Simulation summary

Formula & Symmetry & Case & Theory & Remark & Result & lab value \\
\hline
triclinic H$_{11}$N$_{30}$ReSi$_{18}$ & P1 & - & r²SCAN & - & B$_0$ 103 GPa & - \\
triclinic GeS$_5$ & P1 & - & r2SCAN+rVV10 & - & magnetization M 0.00 μB per atom & - \\
Pr$_{2}$ZnIn & Fm$\bar{3}$m & - & r²SCAN & 4f moments left out & magnetization M 0.00 μB per atom & - \\
Sc4AsTe3 & Cmmm & - & r²SCAN & - & B$_0$ 71 GPa & - \\
TeS2 & C2 & - & r2SCAN+D4 & - & shear elastic modulus 10 GPa; Young's modulus 25 GPa & - \\
orthorhombic As$_2$NbTi$_3$ & Pmm2 & - & r²SCAN & - & mass density 6.62 g/cm³; cohesive energy 5.20 eV/atom; D(E$_F$) 0.838 per eV per atom & - \\
tetragonal BaFe$_2$S$_4$ & P4/nbm & - & r²SCAN & - & shear elastic modulus 18 GPa; Young's modulus 47 GPa & - \\
hexagonal NiPd$_4$Sr & P-6m2 & - & r²SCAN & the magnetic order is undecided & site magnetic moment (max.) 1.01 μ_B; saturation magnetization 0.00 T; abs(P(E$_F$)) 0.00 %; energy by which FM order is favored over the best competing order -1 meV per magnetic atom & - \\
MnFe6Sc4GaO18 & P21/c & - & r2SCAN+U+rVV10 & - & shear elastic modulus 75 GPa; Young's modulus 199 GPa & - \\
Fe2P-type O$_2$Zr & - & (10-10) surface & r²SCAN & - & specific surface energy 0.68 J/m^2 & O2Zr (monoclinic, P21/c): mean surface energy = 2.9 J/m² (surface enthalpy, hydrated surface, averaged over facets, calorimetry on nanoparticles) \\
orthorhombic LuO$_6$Sc$_3$ & Ibca & - & r²SCAN & - & mass density 5.44 g/cm³; energy relative to competing phases 12 meV atom⁻¹; cohesive energy 7.19 eV/atom & - \\
Sr2AlS3 & P-31m & - & r²SCAN & - & magnetization M 0.00 μB per atom & - \\
tetragonal CoCrN$_2$ & P-4m2 & - & GGA-PBEsol & - & shear elastic modulus 50 GPa; Young's modulus 141 GPa & - \\
TiCo5Bi & P63mc & - & r²SCAN & - & ΔE$_f$ 0.18 eV/atom & - \\
triclinic CaO$_6$SrVW & P-1 & (001) surface & r²SCAN & - & specific surface energy 1.48 J/m^2 & - \\
monoclinic BaPbSn & P2/m & - & HSE06 with spin-orbit coupling & - & signed inversion gap at the HSE06 level (positive if normal, negative if inverted) -1.97 eV & - \\
Au2Ge & Imma & no spin & r²SCAN & - & ΔE$_f$ 0.04 eV/atom & - \\
LaYCrO6 & P1 & - & r²SCAN & - & mass density 5.06 g/cm³; energy relative to competing phases 17 meV atom⁻¹; cohesive energy 6.18 eV/atom & - \\
Fe6CoRh5 & Immm & (112) surface & r²SCAN & - & specific surface energy 2.35 J/m^2 & - \\
orthorhombic IrN$_2$O$_7$ & Cmcm & - & r2SCAN+rVV10 & - & atomic volume 11.7 Å^3/atom & - \\
tetragonal AsMn & P4/nmm & - & r²SCAN & - & calculated energy gap 0.00 eV & AsMn (P63/mmc): band gap = 0 eV (a metal, no gap) \\
orthorhombic K$_3$MoN$_3$ & Cmcm & - & HSE & - & calculated energy gap 2.18 eV & - \\
Mg2SiO4 & Fd-3m & - & r²SCAN & - & magnetization M 0.00 μB per atom & - \\
monoclinic Ge$_3$Ir$_4$ & P2$_1$/m & - & r²SCAN & - & mass density 15.07 g/cm³; energy relative to competing phases 49 meV atom⁻¹; cohesive energy 5.97 eV/atom; D(E$_F$) 0.60 per eV per atom & - \\